First-principles data

We ran r2SCAN+D3(BJ) on Sb2AsS2 (C2/m) (+4.5% equibiaxial strain in (100)) and found that its strain energy per atom is 22.88 meV/atom and its average in-plane stress (σxx + σyy)/2 (tensile > 0) is 3.163 GPa.
When Ir7Y4Ge6 (Im-3m) is calculated with HSE06, the enthalpy of formation is -1.05 eV atom⁻¹.
We ran r2SCAN+rVV10 on Zn3Pt12Cr (P4/mmm) (-1.5% equibiaxial strain in (001)) and found that its magnetic moment per atom is 0.16 μB/atom.
When SnCa2O4 (Pbam) (+1.5% equibiaxial strain in (010)) is calculated with HSE06, the atomic volume is 13.3 Å3/atom. Experiment gives unstrained SnCa2O4 (Pbam) a volume of 13.02 Å³/atom (diffraction).
When AlNaSe2 (I-42d) (ε_[110] = +0.8%, uniaxial) is calculated with PBEsol, the electron band mass is 0.21 m_0.
When AlCo2 (P63/mmc) is calculated with EAM (force field), the B0 is 145 GPa.
We ran vdW-DF on Fe2ZrGe (Fm-3m) and found that its polycrystalline longitudinal elastic wave velocity vl is 6.016 km/s, its shear sound speed (polycrystalline) is 3.332 km/s and its Debye temperature from elastic constants is 457.1 K.
When V3MgN (Pm-3m) is calculated with PBEsol, the magnetic moment per atom is 0.05 μB/atom.
We ran r²SCAN on orthorhombic NbKO3 (remark: doubtful: a reported test of magnetic order or of stability may not show what is said of it) and found that its calculated smallest valence-to-conduction band gap at the same k-point is 3.367 eV.
We ran LDA on AuCu3S2 (R32) and found that its calculated band gap is 1.03 eV.
When Bi2TeO6 (Aea2) (+0.75% equibiaxial strain in (001)) is calculated with r²SCAN, the electron band mass is 0.48 m_0.
When C2H4N2Se2 (P21/c) is calculated with r2SCAN+D3(BJ), the calculated band gap is 1.92 eV.